Computed values

Crystal, Symmetry, Case, Method, Remark, Result, experiment
BaWO₄, C2/c, "substitutional iridium on the tungsten site (Ir(W)), 1/4 substitution", r²SCAN+rVV10, doubtful, calculated widest gap in the density of states around E_F 1.786 eV, -
wurtzite MgTe, -, "substitutional iridium on the magnesium site (Ir(Mg)), with 6.25% iridium", HSE06, -, calculated widest gap in the density of states around E_F 1.673 eV; calculated electronic gap between occupied and empty levels 1.673 eV; net spin magnetization integrated over the cell 3 μB; maximum local spin moment 1.700 μB, "undoped MgTe (β, wurtzite, P63mc): band gap = 3.49 eV (direct)"
Cs₂Pb₂STe₂, C2/m, -, r²SCAN+rVV10, doubtful: it relaxed to a cell whose proportions differ from the given one's by over 8%, calculated widest gap in the density of states around E_F 0.929 eV; calculated electronic gap between occupied and empty levels 0.929 eV, -
BeCd3O4, Pmn21, "Cu substituting for Cd (site 2 of 2), 1 in 12", HSE06, -, calculated widest gap in the density of states around E_F 1.895 eV; calculated electronic gap between occupied and empty levels 1.895 eV; net spin magnetization integrated over the cell 1 μB; maximum local spin moment 0.765 μB, -
scheelite-type ScVO₄, I4₁/a, "substitutional niobium on the vanadium site (Nb(V)), 1/8 substitution", HSE06, -, calculated widest gap in the density of states around E_F 4.107 eV; calculated electronic gap between occupied and empty levels 4.107 eV, "undoped ScVO4 (I41/amd): optical gap = 3.49 eV (77 K, lowest band of the luminescence excitation spectrum)"
Y3ScO6, R-3, -, LDA, -, calculated widest gap in the density of states around E_F 4.541 eV; calculated electronic gap between occupied and empty levels 4.541 eV, -
ScInO₃, R3, "substitutional fluorine on the oxygen site (F(O)) (site 2 of 2), 1/24 substitution", PBEsol, -, calculated widest gap in the density of states around E_F 2.546 eV; calculated electronic gap between occupied and empty levels 0.000 eV, -
In₃Ga₂Al₃As₈, Cm, "substitutional tin on the aluminum site (Sn(Al)) (site 1 of 3), 1/9 substitution", r²SCAN+D3(BJ), -, calculated widest gap in the density of states around E_F 0.802 eV; calculated electronic gap between occupied and empty levels 0.000 eV, -
Pb₆S₄SeTe, Cm, -, HSE06, -, calculated widest gap in the density of states around E_F 1.351 eV; calculated electronic gap between occupied and empty levels 1.351 eV, -
PbCd5S2Se4, Cm, "neutral Pb interstitial, 36-atom cell", GW (G0W0 from r²SCAN), -, calculated widest gap in the density of states around E_F 1.218 eV; calculated electronic gap between occupied and empty levels 1.218 eV, -
K₂PbO₃, Cmc2₁, "substitutional nitrogen on the oxygen site (N(O)) (next to 2 Pb), 1/18 substitution", r2SCAN, -, calculated widest gap in the density of states around E_F 1.429 eV; calculated electronic gap between occupied and empty levels 1.429 eV, -
TiBi₂FeO₆, R3, "neutral missing oxygen atom (V(O)) (4-fold site), cell size N_atoms = 30", HSE06, -, calculated widest gap in the density of states around E_F 1.657 eV; calculated electronic gap between occupied and empty levels 1.657 eV; net spin magnetization integrated over the cell 12 μB; maximum local spin moment 3.522 μB, -
MgZn₇Se₂Te₆, Cm, -, PBEsol, doubtful: it relaxed to a cell whose proportions differ from the given one's by over 8%, calculated widest gap in the density of states around E_F 1.092 eV; calculated electronic gap between occupied and empty levels 1.092 eV, -
thortveitite-type Sc2Ge2O7, C2/m, "Sn substituting for Ge, 1 in 6", PBEsol, -, calculated widest gap in the density of states around E_F 3.909 eV; calculated electronic gap between occupied and empty levels 3.909 eV, -
O1-NiO₂, P3̄m1, -, r²SCANh, -, calculated widest gap in the density of states around E_F 2.281 eV; calculated electronic gap between occupied and empty levels 2.281 eV, -
Mg₂Mo₃O₈, P6₃mc, "substitutional copper on the magnesium site (Cu(Mg)) (6-fold site), 1/4 substitution", AM05, doubtful: a label or description may not fit the structure that was computed, calculated widest gap in the density of states around E_F 0.535 eV; calculated electronic gap between occupied and empty levels 0.000 eV, -
Ba2CaS3, P-3m1, "P substituting for S (next to 3 Ba and 3 Ca), 1 in 12", PBEsol, -, calculated widest gap in the density of states around E_F 1.047 eV; calculated electronic gap between occupied and empty levels 0.071 eV, -
Cu₂CdSnS₂Se₂, C2, "substitutional arsenic on the selenium site (As(Se)), 1/8 substitution", HSE06, -, calculated widest gap in the density of states around E_F 0.629 eV; calculated electronic gap between occupied and empty levels 0.000 eV, -
Rh2O3(II)-type Fe₂O₃, -, "substitutional cobalt on the iron site (Co(Fe)), 1/16 substitution", r²SCANh, -, calculated widest gap in the density of states around E_F 1.702 eV; calculated electronic gap between occupied and empty levels 1.702 eV; net spin magnetization integrated over the cell 75 μB; maximum local spin moment 4.155 μB, undoped Fe2O3 (R-3c): band gap = 2.3 eV
SrCaSSe, R3m, "neutral antisite sulfur on the selenium sublattice (S(Se)), cell size N_atoms = 28", GW (G0W0 from r²SCAN), -, calculated widest gap in the density of states around E_F 3.937 eV; calculated electronic gap between occupied and empty levels 3.937 eV, -
Bi₂InS₄I, C2/m, "substitutional antimony on the sulfur site (Sb(S)) (next to 1 Bi and 2 In), 1/24 substitution", r2SCAN, -, calculated widest gap in the density of states around E_F 0.710 eV; calculated electronic gap between occupied and empty levels 0.316 eV, -
La₄Cu₄O₄SSe₃, P4mm, "neutral interstitial sulfur (Sᵢ), cell size N_atoms = 32", r²SCAN+D3(BJ), -, calculated widest gap in the density of states around E_F 1.398 eV; calculated electronic gap between occupied and empty levels 1.398 eV, -
Ta₂O₅, Cmmm, "substitutional molybdenum on the tantalum site (Mo(Ta)), with 25% molybdenum", DD-RSH-CAM, doubtful, calculated widest gap in the density of states around E_F 2.321 eV, undoped Ta2O5 (phase not stated): band gap = 3.9 eV
Pb4S3Te, Amm2, -, MS2, -, calculated widest gap in the density of states around E_F 0.509 eV; calculated electronic gap between occupied and empty levels 0.509 eV, -
InGaBAs₃, Imm2, "substitutional germanium on the arsenic site (Ge(As)) (next to 2 B), 1/15 substitution", TASK, -, calculated widest gap in the density of states around E_F 0.355 eV; calculated electronic gap between occupied and empty levels 0.000 eV, -
LT-TiPtGe, -, -, DD-RSH-CAM, -, calculated widest gap in the density of states around E_F 1.331 eV; calculated electronic gap between occupied and empty levels 1.331 eV, -
Cs2HgF4, I4/mmm, -, LDA, -, calculated widest gap in the density of states around E_F 1.997 eV; calculated electronic gap between occupied and empty levels 1.997 eV, -
GeS₂, I4̄2d, "substitutional tellurium on the sulfur site (Te(S)), with 12.5% tellurium", PBEsol+D3(BJ), -, calculated widest gap in the density of states around E_F 1.807 eV; calculated electronic gap between occupied and empty levels 1.807 eV, undoped GeS2 (phase not stated): band gap = 3.4 eV
SiP₂O₇, P2₁/c, -, HISS, -, calculated widest gap in the density of states around E_F 8.908 eV; calculated electronic gap between occupied and empty levels 8.908 eV, -
Dion–Jacobson layered perovskite CsSr₂Nb₃O₁₀, -, "neutral missing oxygen atom (V(O)) (5-fold site), cell size N_atoms = 32", r2SCAN, "doubtful: the moment doesn't fit the electron count, so bands are partly filled on this k-mesh", calculated widest gap in the density of states around E_F 2.234 eV; calculated electronic gap between occupied and empty levels 0.000 eV, -
cubic MgO₂, -, "substitutional beryllium on the oxygen site (Be(O)), with 12.5% beryllium", HSE06, -, calculated widest gap in the density of states around E_F 3.538 eV; calculated electronic gap between occupied and empty levels 3.538 eV, "MgO2 (Pa-3): optical gap = 4.41 eV (nanostructure, UV-Vis absorption)"
Ta₃NbO₁₀, Cm, "substitutional nitrogen on the oxygen site (N(O)) (site 8 of 8), with 10% nitrogen", PBEsol, doubtful, calculated widest gap in the density of states around E_F 1.001 eV, -